Computed values

Q: What does AM05 give for ordered Mg$_{0.2}$Cd$_{0.4}$Hg$_{0.4}$Te (space group I$\bar{4}$m2, no. 119)?
A: The mean atomic volume is 34.7 Å³ per atom.

Task: estimate the optB86b-vdW result for InGa4As2P3 (space group R3m).
Answer: mean atomic volume 22.7 Å³ per atom

As measured, HfSiO4 (I41/amd) at ambient pressure has a volume of 10.73 Å³/atom (diffraction).
Task: estimate the PBEsol result for HfSiO4 (space group I41/amd) (at 5 GPa).
Answer: mean atomic volume 10.5 Å³ per atom

Task: estimate the r2SCAN result for ordered Ga$_{0.25}$Al$_{0.75}$P$_{0.75}$Sb$_{0.25}$ (space group Pmm2, no. 25).
Answer: mean atomic volume 22.5 Å³ per atom

Task: estimate the HSEsol result for Pd$_{2}$BaGe (space group R$\bar{3}$m, no. 166).
Answer: mean atomic volume 22.7 Å³ per atom

Task: estimate the WC result for In3AlAs4 (space group Pm).
Answer: mean atomic volume 27.1 Å³ per atom

As measured, Sc2GeO5 (C2/c) has a volume of 12.69 Å³/atom (diffraction).
Task: estimate the HSE12 result for Sc$_{2}$GeO$_{5}$ (space group Cmc2$_{1}$, no. 36).
Answer: mean atomic volume 12.0 Å³ per atom

Q: What does HSE12s give for AlMoB$_{4}$ (space group P6/mmm, no. 191)?
A: The mean atomic volume is 8.5 Å³ per atom.

Task: estimate the SCAN+rVV10 result for AlY (space group Cmcm, no. 63).
Answer: mean atomic volume 24.6 Å³ per atom

Q: What does LDA give for CdPt$_{4}$ (space group R$\bar{3}$m, no. 166)?
A: The mean atomic volume is 15.4 Å³ per atom.

Task: estimate the vdW-DF3-opt1 result for Ba3MoO6 (space group C2/m).
Answer: mean atomic volume 16.7 Å³ per atom

Q: What does PET-OMAD-S (machine-learned potential) give for Al$_{2}$GaP$_{2}$As (space group I$\bar{4}$m2, no. 119) ((001) in-plane biaxial strain of +1.5%)?
A: The mean atomic volume is 21.4 Å³ per atom.

Task: estimate the r2SCAN result for CdAg2TiS4 (space group I-4).
Answer: mean atomic volume 23.3 Å³ per atom

Q: What does optPBE-vdW give for Mo4MgGeC2 (space group P-6m2)?
A: The mean atomic volume is 14.1 Å³ per atom.

Q: What does r2SCAN give for TaNbPd2 (space group P4/mmm)?
A: The mean atomic volume is 16.1 Å³ per atom.

Task: estimate the HSE06 result for GaCdSbS (space group R3m, no. 160).
Answer: mean atomic volume 27.3 Å³ per atom

Task: estimate the BEEF-vdW result for Zn$_{2}$MgSrSi$_{2}$ (space group P$\bar{3}$m1, no. 164).
Answer: mean atomic volume 20.6 Å³ per atom

Task: estimate the HSE12s result for D022 TiAl3 (space group I4/mmm).
Answer: mean atomic volume 15.6 Å³ per atom

Task: estimate the LDA result for TaTiS$_{3}$Se (space group P3m1, no. 156).
Answer: mean atomic volume 18.3 Å³ per atom

Task: estimate the PET-OMat-S (machine-learned potential) result for GaCu$_{2}$LuS$_{4}$ (space group I$\bar{4}$, no. 82).
Answer: mean atomic volume 20.8 Å³ per atom

Task: estimate the TM result for GaAlB2N4 (space group Cm).
Answer: mean atomic volume 8.3 Å³ per atom

Q: What does PBEsol give for Cu$_{4}$PtNb (space group F$\bar{4}$3m, no. 216)?
A: The mean atomic volume is 12.7 Å³ per atom.

Q: What does PET-OMat-S (machine-learned potential) give for Cu$_{2}$SiS$_{3}$ (space group Imm2, no. 44)?
A: The mean atomic volume is 17.8 Å³ per atom.

Task: estimate the r2SCAN result for NaTe (space group C2/m).
Answer: mean atomic volume 30.7 Å³ per atom